CoCuLa2O6 (space group R-3) by r2SCAN -> volume per atom 11.4 Å^3/atom
PtRb2 (space group Fm-3m) by r2SCAN -> formation energy -0.02 eV atom⁻¹
HfLiPS (space group P4/nmm) by r2SCAN+rVV10 -> theoretical density 5.59 g/cm³, signed distance to the hull of all other phases (positive above) 178 meV atom⁻¹, cohesive energy 5.05 eV atom⁻¹, density of states at the Fermi energy 0.08 per eV per atom
AlZnCsAs2 (space group I-4m2) by r2SCAN+rVV10 -> formation energy -0.65 eV atom⁻¹
cobalt(II,III) sulfide (space group P-3m1) by r2SCAN -> formation energy -0.42 eV atom⁻¹ [experiment: Co3S4 (Fd-3m): formation enthalpy -0.53152 eV/atom (298 K)]
rubidium lead trifluoride (space group R3c) by PBEsol -> theoretical density 5.63 g/cm³
Ca2CrOsO6 (space group P21/m) by r2SCAN -> magnetization M 0.00 μB per atom
MgAgAs-type NiErSb by r2SCAN -> volume per atom 20.5 Å^3/atom [experiment: volume 20.55 Å³/atom (diffraction)]
WCuCsS4 (space group I-4) by PBE -> magnetization M 0.00 μB per atom
MoBaO2 (space group P4/mmm) by r2SCAN+U -> calculated E_g^dir 1.20 eV
Bi3ZnSm (space group Pm-3m) by r2SCAN+rVV10 -> volume per atom 30.5 Å^3/atom
Al2RbAsO6 (space group P-31m) by r2SCAN+rVV10 -> theoretical density 3.69 g/cm³, signed distance to the hull of all other phases (positive above) 73 meV atom⁻¹, cohesive energy 5.34 eV atom⁻¹